Computed values

We ran r²SCAN on MnPd₃Cu₄ (space group Immm) and found that its volume is 13 Å3/atom.

We ran r²SCAN on D024 DyAl₃ and found that its volume is 19 Å3/atom.

We ran HSE on SrLa₂Se₄ (space group I4̄2d) and found that its volume is 27 Å3/atom.

When Sc₃CoC₄ (space group Immm) is calculated with r²SCAN, the volume is 11 Å3/atom. Measurements on it find a volume of 11.11 Å³/atom (293 K, diffraction).